Simulation summary

double perovskite strontium nickel tungstate (space group I4/m, no. 87), +1% uniaxial strain along [001] by DFT-PBEsol → largest local spin magnetic moment μ_spin 1.565 μ_B, E_strain 0.602 meV per atom, uniaxial normal stress (compression negative) 1.745 GPa; vs experiment: Sr2NiWO6 (I4/m): ordered moment 1.9 μB (for Ni, give or take 0.2, at 1.5 K, by neutron diffraction, on a powder)
C5H5Br2N (space group Pca21, no. 29) by optB86b-vdW → mean atomic volume 12.9 A^3/atom; vs experiment: volume 13.59 Å³/atom (293 K, diffraction)
NbSTe (space group Cm) by DFT-r2SCAN (remark: doubtful: it includes the strain energy of another functional's geometry) → E_form -0.86 eV/atom
kesterite Cu2ZnSiS4 (space group I-4) by PET-MAD-S 1.6 (machine-learned potential) → B_0 80 GPa
Ti2Cu3 (space group I4/mmm) by DFT-PBEsol → density of states within about 0.2 eV of the Fermi energy 0.936 states/eV per atom, spin polarization near E_F -1.80 %, largest local spin magnetic moment μ_spin 0.250 μ_B
Al3Sc2SiGe (space group P-1, no. 2), +4.5% biaxial strain in the (001) plane, other dimensions held by DFT-r2SCAN → density of states within about 0.4 eV of the Fermi energy 0.317 states/eV per atom, E_strain 46.04 meV per atom, mean in-plane stress σ_∥ (positive = tensile) 8.339 GPa
NaKPo (space group P4/nmm, no. 129) by PET-MAD-S 1.6 (machine-learned potential) → E_form -1.09 eV/atom
CuNi4Pt3 (space group I4/mmm, no. 139) by DFT-r2SCAN (remark: doubtful) → G_H 85.73 GPa, Hill-averaged Young's modulus 227.8 GPa, second-order elastic constant C11 317.6 GPa, second-order elastic constant C12 171.7 GPa, second-order elastic constant C13 186.3 GPa, second-order elastic constant C33 276.0 GPa
V3NiN (space group Pm-3m) by DFT-HSE06 (remark: doubtful: a missing or small moment may come from starting with too little spin, or none) → B_0 261 GPa
VZr4Ge3 (space group I4/mcm, no. 140) by PET-OMat-S (machine-learned potential) → mean atomic volume 18.4 A^3/atom
Ta2HfC (space group Cmmm, no. 65), +3% uniaxial strain along [100] by DFT-r2SCAN → mean atomic volume 16.3 A^3/atom
Sc2PdSi2 (space group C2/m) by optB86b-vdW (remark: doubtful: it includes the strain energy of another functional's geometry) → E_form -0.93 eV/atom
Fe2Co3Pt2Ni (space group I-4m2) by PET-OMat-S (machine-learned potential) → second-order elastic constant C44 124.4 GPa, Poisson's ratio (Voigt–Reuss–Hill average) 0.263, polycrystalline longitudinal sound velocity 4.646 km s⁻¹, polycrystalline transverse sound velocity 2.636 km s⁻¹, elastic Debye temperature θ_D 377.1 K
AlNiMg2 (space group P63/mmc, no. 194), +0.75% uniaxial strain along [1-100] by EAM (force field) → E_strain 0.097 meV per atom, uniaxial normal stress (compression negative) 0.216 GPa
BiCdBaNa (space group P4/nmm, no. 129) by DFT (LDA) → density of states within about 0.2 eV of the Fermi energy 0.338 states/eV per atom
Hf2CSe (space group P63/mmc, no. 194), +2.4% biaxial strain in the (0001) plane by rev-vdW-DF2 → density of states within about 0.2 eV of the Fermi energy 0.186 states/eV per atom
CuPt4Ni4 (space group I4/mmm, no. 139) by rMS-RPBEl → density of states within about 0.2 eV of the Fermi energy 1.129 states/eV per atom, spin polarization near E_F -49.54 %, largest local spin magnetic moment μ_spin 0.843 μ_B
HgCdMgS3 (space group C2221, no. 20) by DFT-HSE06 → E_form -0.83 eV/atom
titanium monosulphide (space group P-6m2, no. 187), at 8 GPa by vdW-DF3-opt2 → mean atomic volume 13.9 A^3/atom; vs experiment: TiS (R-3m) at ambient pressure: volume 14.86 Å³/atom (diffraction)
Pt2MnZr (space group Pmmm, no. 47), -0.5% biaxial strain in the (001) plane by DFT-PBEsol (remark: not the ground state) → longest Zr–X distance (X = first-shell neighbor) 2.792 Å, out-of-plane strain ε_⊥ for the (001) orientation 0.465 %
Ga7InTe2Se6 (space group P3m1, no. 156), at 6 GPa by BEEF-vdW → mean atomic volume 24.5 A^3/atom
Ga2Al2P3Sb (space group R3m) by DFT-PBEsol → B_0 71 GPa
CaV2O6 (space group C2/m) by DFT (LDA) → computed direct gap E_g,dir 2.743 eV
Sn4S3Se (space group Amm2), at 6 GPa by rev-vdW-DF2 → mean atomic volume 22.2 A^3/atom